First-principles data

We ran DFT (LDA) on the AlB2-type VB$_{2}$(10$\bar{1}$1) surface (7.8-Å-thick slab) (remark: doubtful: it includes the strain energy of another functional's geometry) and found that its surface energy is 2.7 J/m².

When the (10-10) surface of La3Pd6Zn2Al in P-3m1 (14.7 Å film) is calculated with PET-OMAD-S (machine-learned potential), the surface energy is 0.8 J/m².

We ran BLYP on a nitrogen atom occupying an oxygen lattice site (site 1 of 4) in Zn$_{3}$MgO$_{4}$ in Pmc2$_{1}$, no. 26 (6.25% N-doped) and found that its computed widest gap near the Fermi level is 1.021 eV and its computed gap between filled and empty levels is 0.000 eV. Experiment gives Mg0.25Zn0.75O (alloy, wurtzite, P63mc) a band gap of 3.8 eV (film, 300 K, optical absorption).

We ran N12 on a two-dimensional structure of GaIn$_{7}$Se$_{8}$ in Cm, no. 8 (1L nanosheet) (remark: doubtful) and found that its electron affinity is 4.1 eV.

When the InNiPdY(110) surface in F$\bar{4}$3m, no. 216 (4.6-Å-thick slab) is calculated with N12 (remark: doubtful: it includes the strain energy of another functional's geometry), the surface energy is 1.1 J/m².

When the Ru$_{5}$GeSi$_{4}$(110) surface in P4/mmm, no. 123 (8.3-Å-thick slab) is calculated with DFT-r2SCAN, the mean distance to the nearest neighbour is 2.479 Å, the distance between the film's outermost nuclei is 6.860 Å and the shortest distance between two atoms is 2.420 Å.

We ran DFT-r2SCAN on PdScY in Pnma, no. 62 and found that its energy of formation is -0.7 eV per atom.

We ran DFT-PBEsol on a neutral Pt vacancy in Rh2Pt in Pnma (24-atom cell, Rh-rich) and found that its defect formation energy is 2.0 eV.

When the Ga$_{2}$InP$_{2}$Sb(010) surface in Imm2, no. 44 (4.1-Å-thick slab) is calculated with r²SCAN+rVV10, the electron affinity is 3.7 eV.

We ran DFT-r2SCAN on YPt2Al in R-3m and found that its energy of formation is -1.2 eV per atom.

We ran DFT-r2SCAN on Al$_{2}$GaCu$_{9}$ in P4/mmm, no. 123 and found that its lattice constant a is 3.649 Å and its lattice constant c is 10.90 Å.

We ran MS2 on neutral antisite calcium on the magnesium sublattice in Mg$_{3}$Ca$_{4}$ in R$\bar{3}$, no. 148 (cell size N$_{atoms}$ = 28) and found that its density of states within about 0.4 eV of the Fermi level is 0.859 states/eV per atom.